Calculated properties

CsCl-type CoAl, biaxially strained by +0.75% in the (111) plane by DFT-PBEsol -> electron-phonon resistivity at 300 K 4 μΩ·cm; vs expt.: unstrained CoAl (Pm-3m): resistivity 14 μΩ cm (295 K)
face-centered cubic Li, biaxially strained by +2.4% in the (110) plane by DFT-r2SCAN -> electron-phonon resistivity at 300 K 8 μΩ·cm; vs expt.: unstrained Li (Im-3m): resistivity 8.55 μΩ cm (273 K, conductivity)
Ti2CN in P-6m2 by DFT-r2SCAN -> electron-phonon resistivity at 300 K 20 μΩ·cm
AlB2-type YB2, biaxially strained by -2.4% in the (0001) plane by DFT-r2SCAN -> electron-phonon resistivity at 300 K 13 μΩ·cm; vs expt.: unstrained YB2 (P6/mmm): resistivity 39 μΩ cm (298 K)
HfTi2C3 in P-3m1 by DFT-PBEsol -> electron-phonon resistivity at 300 K 14 μΩ·cm
fluorite-type PtAl2 in Fm-3m, at 1.5 GPa by DFT-r2SCAN -> electron-phonon resistivity at 300 K 7 μΩ·cm
CsCl-type CaPd in Pm-3m by DFT-PBEsol -> electron-phonon resistivity at 300 K 8 μΩ·cm
rock-salt TiN in Fm-3m by DFT-r2SCAN -> electron-phonon resistivity at 300 K 17 μΩ·cm; vs expt.: resistivity 25 μΩ cm (bulk)
bcc Mo, under +3% shear between [110] and [001] by DFT-r2SCAN -> electron-phonon resistivity at 300 K 5 μΩ·cm; vs expt.: unstrained Mo (Im-3m): resistivity 5.2 μΩ cm (bulk)
CuWMoAl in F-43m by DFT-r2SCAN -> electron-phonon resistivity at 300 K 14 μΩ·cm
rock-salt LuS in Fm-3m by DFT-PBEsol (remark: doubtful) -> electron-phonon resistivity at 300 K 21 μΩ·cm
PdTe2 in P-3m1, -0.8% biaxial strain in the (0001) plane by DFT-PBEsol -> electron-phonon resistivity at 300 K 18 μΩ·cm; vs expt.: unstrained PdTe2 (CdI2 type, P-3m1): resistivity 60 μΩ cm (ceramic, 300 K, electrical resistivity)
β-brass (CuZn) in Pm-3m, at 8 GPa by DFT-PBEsol -> electron-phonon resistivity at 300 K 4 μΩ·cm; vs expt.: CuZn (Pm-3m) at ambient pressure: resistivity 5 μΩ cm
Ta in Im-3m, biaxially strained by +1% in the (001) plane by DFT-r2SCAN -> electron-phonon resistivity at 300 K 15 μΩ·cm; vs expt.: unstrained Ta (Im-3m): resistivity 12.6 μΩ cm (273 K)
rock-salt NbC in Fm-3m by DFT-PBEsol (remark: doubtful: the k-mesh, or the interpolation on it, may be too coarse) -> electron-phonon resistivity at 300 K 18 μΩ·cm; vs expt.: resistivity 19 μΩ cm
hcp Tc in P63/mmc by DFT-PBEsol -> electron-phonon resistivity at 300 K 14 μΩ·cm; vs expt.: resistivity 18.5 μΩ cm (hcp, 298 K)
rock-salt LaSb in Fm-3m by DFT-PBEsol (remark: doubtful) -> electron-phonon resistivity at 300 K 37 μΩ·cm
SrAl2 in Fd-3m, in the unit cell of SrRh2 by DFT-r2SCAN -> electron-phonon resistivity at 300 K 12 μΩ·cm
In in I4/mmm, at 2 GPa by DFT-r2SCAN (remark: doubtful: it relaxed to a cell whose proportions differ from the given one's by over 8%) -> electron-phonon resistivity at 300 K 8 μΩ·cm; vs expt.: In (A6, I4/mmm) at ambient pressure: resistivity 8.37 μΩ cm
HfTi2C2N in P-3m1 by DFT-PBEsol -> electron-phonon resistivity at 300 K 15 μΩ·cm
Al in Fm-3m, +0.75% biaxial strain in the (001) plane by DFT-PBEsol (remark: doubtful: the k-mesh, or the interpolation on it, may be too coarse) -> electron-phonon resistivity at 300 K 2 μΩ·cm; vs expt.: unstrained Al (Fm-3m): resistivity 2.6 μΩ cm (293 K)
MoCoCu2 in P4mm by DFT-PBEsol -> electron-phonon resistivity at 300 K 21 μΩ·cm
rock-salt ZrC by DFT-r2SCAN -> electron-phonon resistivity at 300 K 18 μΩ·cm; vs expt.: resistivity 68 μΩ cm
TiTaAl2 in P4/mmm by DFT-r2SCAN -> electron-phonon resistivity at 300 K 14 μΩ·cm